CsRb2KS2 (P-4m2) was studied in BLYP, where its volume equals 42.8 Å³ per atom.

AuB (I4/mmm, #139) was studied in DFT (r2SCAN), where its volume equals 14.4 Å³ per atom.

Within hybrid DFT (HSE06), GaY₃N (Pm-3m, #221) (uniaxial strain ε = +1.6% along [001]) is found to have a volume of 21.4 Å³ per atom.

Within DFT-PBEsol, W₂HgZn₃O₈ (P1, #1) is found to have a volume of 13.8 Å³ per atom.

Within rVV10, WTaS₂Se₂ (P3m1, #156) ((0001) biaxial strain, ε = +3%) is found to have a volume of 21.7 Å³ per atom.

Within MACE-MPA-0+D3(BJ) (machine-learned potential), CsKS (F-43m) is found to have a volume of 39.1 Å³ per atom.

Al₃NPAs (Imm2, #44) (pressurized to 10 GPa) was studied in r2SCAN-L, where its volume equals 15.7 Å³ per atom.

GaKS₃ (Cmc2₁, #36) was studied in DFT (LDA), where its volume equals 22.6 Å³ per atom.

GaZn₂Ru (P6₃/mmc, #194) was studied in PET-OMat-S (machine-learned potential), where its volume equals 15.7 Å³ per atom.

Within SevenNet-0 (machine-learned potential), ZnCu₂GeTeS₃ (Cm, #8) is found to have a volume of 21.1 Å³ per atom.

Within AM05, Ba4Hf3PbO12 (P4/mmm) is found to have a volume of 14.6 Å³ per atom.

AlGa₄As₃Sb₂ (R3m, #160) was studied in r2SCAN+SOC, where its volume equals 25.2 Å³ per atom.

Within optPBE-vdW, ordered Ca₀.₅Sr₀.₅F (C2/m, #12) is found to have a volume of 22.9 Å³ per atom.

Within hybrid DFT (HSE06), beta-plumbic oxide is found to have a volume of 13.8 Å³ per atom. In the lab, it shows a volume of 13.87 Å³/atom (diffraction).

GaAs (P42/mnm) (+3.6% biaxial strain in the (001) plane) was studied in hybrid DFT (HSE06), where its volume equals 25.6 Å³ per atom. Experimentally, unstrained GaAs (F-43m) has a volume of 22.59 Å³/atom (diffraction).

WTi₃C₄ (R-3m, #166) was studied in SevenNet-0 (machine-learned potential), where its volume equals 10.3 Å³ per atom.